First-principles data

Ge1 Pt2 Si1 [P2_1/m] by MS2 => DOS near E_F (about ±0.2 eV) 0.243 states/eV per atom
LaScAl2O6 [P-3m1] by GGA-PBE => electron effective mass m* 0.41 m0
iridium (Ir) [Im-3m] by r²SCAN+rVV10 => DOS near E_F (about ±0.2 eV) 1.065 states/eV per atom, average band velocity magnitude at E_F 5.828 10⁵ m/s, spin polarization ratio near the Fermi energy -27.47 %, largest local spin magnetic moment μ_spin 0.775 μB, energy relative to fcc 626.6 meV per atom
tetragonal scheelite NaO4I, -3% biaxial strain in the (001) plane by GGA-PBE => electron effective mass m* 0.52 m0
Cd1 Te2 Zn1 [P3m1] by PBE+D3 => elastic modulus C33 83.04 GPa, elastic modulus C44 13.17 GPa
Ge1 O8 Zr3 [Immm], -2% uniaxial strain along [010] by rigid-ion Morse (force field) => atomic volume 12 A^3/atom [lab value: unstrained Ge1 O8 Zr3 (I-42m): volume = 10.91 Å³/atom (diffraction)]
GaAlN2 [P3m1], P3m1 order with 17% unlike pairs by GGA-PBEsol => calculated electronic band gap 2.6 eV
Ca1 I2 O2 Zr1 [P4mm], at 2 GPa by GGA-PBEsol => electron effective mass m* 0.73 m0
Mo1 Se4 W1 [P-6m2] by PBE+D3(BJ) => E_form -0.6 eV atom⁻¹
Cd4SSeTe2 [P3m1], +0.75% biaxial strain in the (0001) plane by WC => atomic volume 30 A^3/atom
Mo3 Ti1 [R-3m] by revTPSS => DOS near E_F (about ±0.2 eV) 0.780 states/eV per atom, average band velocity magnitude at E_F 5.411 10⁵ m/s
manganese disulphide (MnS2) [Pa-3] by AM05 => atomic volume 13 A^3/atom
YScO3 [R-3c] by GGA-PBE => frequency of the lowest Γ-point optical mode (negative values denote imaginary frequencies) -172.6 cm-1, direction-averaged optical dielectric constant 4.753, long-wavelength refractive index n_∞ averaged over polarisation directions 2.180, birefringence (n_e − n_o) -0.105
C5 Hf1 N1 Nb3 Ti2 [Cm], +2.25% shear strain between [001] and [010] by r2SCAN meta-GGA => DOS near E_F (about ±0.4 eV) 0.283 states/eV per atom, strain energy E_s 3.831 meV per atom, shear stress σ_s 4.940 GPa
half-Heusler ZrPtGe [F-43m], on the lattice of TiPtGe by GGA-PBE => total (electronic + ionic) dielectric constant 19
antifluorite dilithium selenide [Fm-3m] by PBE+D2 => total (electronic + ionic) dielectric constant 7
Bi3 Ga1 In2 [C222], -1.6% biaxial strain in the (100) plane by GGA-PBEsol (remark: doubtful) => strain energy E_s 3.275 meV per atom
wurtzite mercury(II) telluride by GGA-PBE (remark: doubtful) => G_VRH 9.06 GPa, aggregate Young's modulus Y (VRH) 25.36 GPa, elastic modulus C33 67.48 GPa, elastic modulus C44 6.64 GPa, isotropic aggregate V_S 1.104 km/s, Θ_D (elastic) 112.0 K [lab value: HgTe (F-43m): shear modulus = 14.7 GPa, Young's modulus = 39.4 GPa (290 K, Hill average from single-crystal stiffnesses), Debye temperature = 141.5 K]
Nb1 O8 Ti1 V2 [Pmmm] by GGA-PBE => atomic volume 11 A^3/atom
Pd4Cu5Sn3 [P3m1] by PET-OMat-S (machine-learned potential) => E_form -0.2 eV atom⁻¹
Cu5 Sn3 [P-6m2] by r2SCAN meta-GGA (remark: doubtful: it includes the strain energy of another functional's geometry) => E_form 0.2 eV atom⁻¹
Ba3 O9 Pb2 Zr1 [P-3m1] by GGA-PBE => calculated smallest direct gap 1.444 eV
Al1 Ga1 O3 [Cm], -1.5% uniaxial strain along [001] by HSE06@PBE => calculated smallest direct gap 5.127 eV [lab value: Al1 Ga1 O3 (alloy, R-3c): band gap = 6.45 eV (film, XPS energy-loss onset)]
Mo2 Se1 Te3 [P3m1] by rVV10 => G_VRH 27.41 GPa, aggregate Young's modulus Y (VRH) 67.66 GPa, elastic modulus C11 123.7 GPa, elastic modulus C12 32.54 GPa, elastic modulus C13 14.44 GPa
WVSe4 [P-6m2] by PBE+D3(BJ) => magnetic moment 0.1 Bohr magnetons per atom
Bi2 Fe1 O6 Ru1 [C2/m] by AM05 => atomic volume 12 A^3/atom
In4Te2SeS [P3m1], -0.5% uniaxial strain along [11-20] by PBE+D3(BJ) => atomic volume 31 A^3/atom
Ba3ZrTi2O9 [Pmm2], at 4 GPa by r2SCAN meta-GGA => electron effective mass m* 0.85 m0
Ga1 In2 N3 [Pm] by PET-OMat-S (machine-learned potential) => atomic volume 15 A^3/atom
Au5 Sr1 [P6/mmm] by vdW-DF-cx => total density of states (TDOS) at E_F 0.347 states/eV per atom
Au1 Cd1 P3 [C2/m] by r2SCAN meta-GGA => total density of states (TDOS) at E_F 0.190 states/eV per atom
Ge1 N8 Si5 [Pm], +3% biaxial strain in the (001) plane by MACE-MPA-0 (machine-learned potential) => strain energy E_s 24.82 meV per atom, average in-plane normal stress (+ tensile, − compressive) 11.56 GPa